{"formula": "Cr2Mn2MgO8", "sg": "Imm2, No. 44", "xc": "r2SCAN+U", "density [g/cm³]": 4.33, "energy above competing phases [meV/atom]": 28}
{"formula": "L21 SnTiFe2", "xc": "GGA-PBE", "magnetic moment [μB/atom]": 0.0}
{"formula": "RbCd4As3", "sg": "R-3m", "xc": "r²SCAN", "formation energy [eV/atom]": -0.4}
{"formula": "La2Ca3Ge3", "sg": "P63/mcm, No. 193", "xc": "r²SCAN", "formation energy [eV/atom]": -0.8}
{"formula": "Cu3Mn5O12", "sg": "Immm", "xc": "r²SCAN", "largest atomic moment [μB]": 3.26, "magnetisation [T]": 0.89, "size of the spin polarisation at Fermi level [%]": 90, "lead of parallel spins over the best other order [meV per magnetic atom]": 15}
{"formula": "TcNa2F6", "sg": "P42/mnm, No. 136", "xc": "r²SCAN", "shear modulus [GPa]": 16, "Young's modulus [GPa]": 43}
{"formula": "In4SbAs3", "sg": "Pmn21", "xc": "HSE06", "theoretical least direct gap [eV]": 0.38}
{"formula": "FeF4 (iron(IV) fluoride)", "sg": "P-1, No. 2", "xc": "GGA-PBE", "magnetic moment [μB/atom]": 0.0}
{"formula": "AgLiI2", "sg": "P4/nmm, No. 129", "xc": "HSE06", "theoretical least direct gap [eV]": 3.65}
{"formula": "high-temperature V3O5", "sg": "C2/c", "observed": "volume 10.17 Å³/atom (diffraction)", "xc": "r²SCAN", "volume [Å³/atom]": 10}
{"formula": "CsCl-type caesium auride", "xc": "DD-RSH-CAM with spin-orbit coupling", "theoretical excess of the least direct gap over the band gap by DD-RSH-CAM [eV]": 0.27}
{"formula": "AlLiK2F6", "sg": "P63mc, No. 186", "xc": "r2SCAN0", "magnetic moment [μB/atom]": 0.0}
{"formula": "Fe9Si", "sg": "Cmmm", "xc": "GGA-PBE", "magnetic moment [μB/atom]": 1.8}
{"formula": "K3BiBr6", "sg": "P21/c", "xc": "HSE06", "theoretical least direct gap [eV]": 4.51}
{"formula": "Mn3O4 (manganomanganic oxide)", "sg": "C2/c, No. 15", "observed": "Mn3O4 (I41/amd): ordered moment 4.65 μB (for Mn, the largest, on the Mn²⁺ site, at 4.2 K, by neutron diffraction); Mn3O4 (body-centred tetragonal, I41/amd): saturation magnetisation 0.274 T (0 K)", "xc": "r2SCAN+U", "largest atomic moment [μB]": 4.06, "magnetisation [T]": 0.00}
{"formula": "MnCrO4 (manganese(II) chromate)", "sg": "Cmmm, No. 65", "xc": "r2SCAN+U", "shear modulus [GPa]": 114, "Young's modulus [GPa]": 295}